monoclinic Re2Mo2S7Te (space group Pm, #6) / rev-vdW-DF2 / DOS within ~0.4 eV of E_F: 0.511 states/eV per atom
monoclinic PtNi (space group P2/m, #10), uniaxial [001] strain of +3%, laterally clamped / GGA-PBEsol / DOS within ~0.4 eV of E_F: 1.506 states/eV per atom / spin polarization near the Fermi level: -43.43 % / maximum local spin moment: 0.773 μB / E_strain: 13.03 meV per atom / uniaxial stress (tension positive): 10.26 GPa; vs measured: unstrained Ni0.5Pt0.5 (alloy, Fm-3m): ordered moment = 0.28 μB (for Ni, magnetic diffuse neutron scattering)
ZrFeOs2B2 (space group Cmmm), spins up-up-down / GGA-PBEsol / DOS within ~0.4 eV of E_F: 0.735 states/eV per atom / spin polarization near the Fermi level: -5.80 % / maximum local spin moment: 1.252 μB
cubic Tl3Pu (space group Pm-3m, #221) / LDA (VWN) / DOS within ~0.4 eV of E_F: 1.817 states/eV per atom / maximum local spin moment: 5.238 μB
rhombohedral Sb3AsSe3 (space group R-3m, #166), using the Sb3AsTe3 cell parameters / LDA / DOS within ~0.4 eV of E_F: 0.171 states/eV per atom
monoclinic PbSnGe2 (space group Cc, #9) / BEEF-vdW / DOS within ~0.4 eV of E_F: 0.136 states/eV per atom
trigonal Al2TiLa3O9 (space group P-3m1, #164), (11-20) in-plane biaxial strain of -1.5% / GGA-PBEsol / DOS within ~0.4 eV of E_F: 0.301 states/eV per atom / spin polarization near the Fermi level: 43.45 % / maximum local spin moment: 0.550 μB / E_strain: 4.805 meV per atom / mean in-plane stress σ_∥ (positive = tensile): -4.748 GPa
PdPt6Ni5 (space group Immm) / N12 / DOS within ~0.4 eV of E_F: 1.500 states/eV per atom / spin polarization near the Fermi level: -32.12 % / maximum local spin moment: 0.681 μB
tetragonal Ru4YSi6 (space group I-42m, #121) / HSE / DOS within ~0.4 eV of E_F: 0.301 states/eV per atom
cubic Al4Mn8TiTa3 (space group Pm-3m, #221) / rMS-RPBEl (remark: doubtful) / DOS within ~0.4 eV of E_F: 0.637 states/eV per atom / spin polarization near the Fermi level: -96.19 % / maximum local spin moment: 1.375 μB
Nb2Re2S5Te3 (space group P3m1), +2% biaxial strain in the (0001) plane, other dimensions held / r2SCAN+D3(BJ) / DOS within ~0.4 eV of E_F: 0.729 states/eV per atom / E_strain: 6.997 meV per atom / mean in-plane stress σ_∥ (positive = tensile): 2.529 GPa
monoclinic Zr2TeSe (space group P21/m, #11) / N12 / DOS within ~0.4 eV of E_F: 0.556 states/eV per atom
orthorhombic FeGe4O4 (space group Ibam, #72) / rev-vdW-DF2 / DOS within ~0.4 eV of E_F: 0.268 states/eV per atom
SrMoO3 (space group Imma) / HSE03 / DOS within ~0.4 eV of E_F: 0.323 states/eV per atom
tetragonal Cr3Sr2As2O2 (space group I4/mmm, #139), treated as non-magnetic / GGA-PBEsol / DOS within ~0.4 eV of E_F: 1.000 states/eV per atom / energy referenced to the state obtained from a ferromagnetic (FM) initial guess: 242.9 meV per Cr atom
trigonal W2Sn2S3Se5 (space group P3m1, #156) / mTASK / DOS within ~0.4 eV of E_F: 0.215 states/eV per atom
orthorhombic Ir2Ti4Si3Ge (space group Amm2, #38) / LDA / DOS within ~0.4 eV of E_F: 0.578 states/eV per atom
triclinic C20H16Br4FeS8Se8 (space group P-1, #2), (010) in-plane biaxial strain of -1.6% / r2SCAN+D3(BJ) / DOS within ~0.4 eV of E_F: 0.109 states/eV per atom / spin polarization near the Fermi level: -37.73 % / maximum local spin moment: 3.798 μB / E_strain: 0.592 meV per atom / mean in-plane stress σ_∥ (positive = tensile): -0.370 GPa
orthorhombic V5P6 (space group Cmmm, #65) / SOGGA / DOS within ~0.4 eV of E_F: 0.605 states/eV per atom / spin polarization near the Fermi level: 3.95 % / maximum local spin moment: 1.020 μB
hexagonal TaSe2 (space group P-6m2, #187), shear strain of +5.4% between the [1-100] and [0001] directions / r2SCAN-L / DOS within ~0.4 eV of E_F: 0.663 states/eV per atom
cubic NiCr4InSe8 (space group F-43m, #216), uniaxial [001] strain of +0.75% / r²SCAN (remark: doubtful: the run may have ended in a false, metastable or unconverged electronic or spin state) / DOS within ~0.4 eV of E_F: 0.279 states/eV per atom / E_strain: -1.382 meV per atom
monoclinic Re2W2S7Te (space group Pm, #6) / r2SCAN+D3(BJ) / DOS within ~0.4 eV of E_F: 0.444 states/eV per atom / arithmetic mean of the Voigt and Reuss shear moduli: 32.77 GPa / polycrystalline Young's modulus (Hill): 80.27 GPa / ν_H: 0.225
orthorhombic ReWNb2S8 (space group Amm2, #38) / rVV10 / DOS within ~0.4 eV of E_F: 0.389 states/eV per atom / relative energy taking the Pmm2 atomic ordering with 0% unlike-species pairs as zero: -57.75 meV per atom
hexagonal Ni15Pt (space group P-6m2, #187) / HSE / DOS within ~0.4 eV of E_F: 0.338 states/eV per atom / spin polarization near the Fermi level: -36.20 % / maximum local spin moment: 1.026 μB
LaSi3 (space group Pm-3m) / r²SCAN / DOS within ~0.4 eV of E_F: 0.497 states/eV per atom / arithmetic mean of the Voigt and Reuss shear moduli: 49.43 GPa / polycrystalline Young's modulus (Hill): 121.7 GPa / c11: 133.0 GPa / c12: 45.78 GPa / c13: 48.50 GPa
triclinic ScICl (space group P1, #1), (001) in-plane biaxial strain of +0.75% / rev-vdW-DF2 (remark: doubtful: the average over energy may be far from the value at the Fermi level itself, and can even change the other way) / DOS within ~0.4 eV of E_F: 0.718 states/eV per atom
triclinic MoSeTe (space group P1, #1) / TM / DOS within ~0.4 eV of E_F: 0.306 states/eV per atom
tetragonal GaIn5Se8 (space group I-4, #82), using the In5GaS8 cell parameters / OFR2 / DOS within ~0.4 eV of E_F: 0.209 states/eV per atom
triclinic C20H12N4NiS8 (space group P-1, #2), 4 GPa / LDA / DOS within ~0.4 eV of E_F: 0.103 states/eV per atom / maximum local spin moment: 0.000 μB
orthorhombic Co4Ir2V3Ta (space group Pmn21, #31) / GGA-PBEsol / DOS within ~0.4 eV of E_F: 0.966 states/eV per atom
tetragonal Pd4MnTiHf6 (space group I4mm, #107), shear strain of +1.5% between the [110] and [001] directions / GGA-PBEsol (remark: not the ground state) / DOS within ~0.4 eV of E_F: 0.809 states/eV per atom / spin polarization near the Fermi level: 9.22 % / maximum local spin moment: 3.061 μB / E_strain: 0.706 meV per atom / τ: 0.914 GPa
hexagonal Cd15Pt (space group P-6m2, #187) / optPBE-vdW / DOS within ~0.4 eV of E_F: 0.296 states/eV per atom